Ga2SeTe2 in #160 (with the lattice vectors of Sb2SeTe2) was studied in rev-vdW-DF2, where its N(E) within ~0.2 eV of E_F equals 0.564 states/eV per atom.
Within CHGNet 0.3.0 (machine-learned potential), Ga4SiO8 in #12 (at p = 1.5 GPa) is found to have an average volume per atom of 10.8 A^3/atom.
Within r²SCAN, InScN2 in Cm is found to have an effective mass of electrons of 0.32 m0.
Ga5NAs4 in #160 was studied in PET-OMat-S (machine-learned potential), where its average volume per atom equals 21.3 A^3/atom.
Within HSEsol, stannite-type SnMnCu2S4 (-0.75% (001) biaxial strain) is found to have a largest single-site spin moment (m_max) of 4.141 μ_B. In the lab, unstrained SnMnCu2S4 (I-42m) shows an ordered moment of 4.28 μB (single crystal, for Mn, 2 K, single-crystal neutron diffraction).
MnO2 in #102 (+2% biaxial strain parallel to (001), zero out-of-plane strain) was studied in GGA-PBE, where its mean nearest-neighbour (NN) spacing equals 1.884 Å, its minimum first-shell coordination distance d_min of Mn equals 1.884 Å and its distance from Mn to its farthest first-shell neighbor equals 1.961 Å.
Within AM05, CsCl in Pm-3m (-3% biaxial strain in the (110) plane) is found to have an average volume per atom of 33.8 A^3/atom. As measured, unstrained CsCl (Pm-3m) has a volume of 35.04 Å³/atom (diffraction).
ordered Ta0.5Nb0.5Co3 in #123 (shear strain of +3.6% between the [110] and [001] directions) was studied in GGA-PBE, where its mean nearest-neighbour (NN) spacing equals 2.534 Å, its minimum first-shell coordination distance d_min of Co equals 2.533 Å and its distance from Co to its farthest first-shell neighbor equals 2.602 Å.
Within GLLB-SC, HfSi2O6 in #21 is found to have an effective mass of electrons of 0.61 m0.
Hf2Si2PI in #99 was studied in GGA-PBEsol, where its heat of formation equals -0.76 eV/atom.
Al4Co in #87 (+1.6% strain along [001], no Poisson relaxation) was studied in EAM (force field), where its strain energy E_s equals 1.764 meV per atom and its uniaxial stress σ (positive in tension) equals 2.258 GPa.
A free-standing 2D crystal of ordered Mg0.5Cd0.5Cl2 was studied in HSE06, where its calculated energy gap equals 5.83 eV.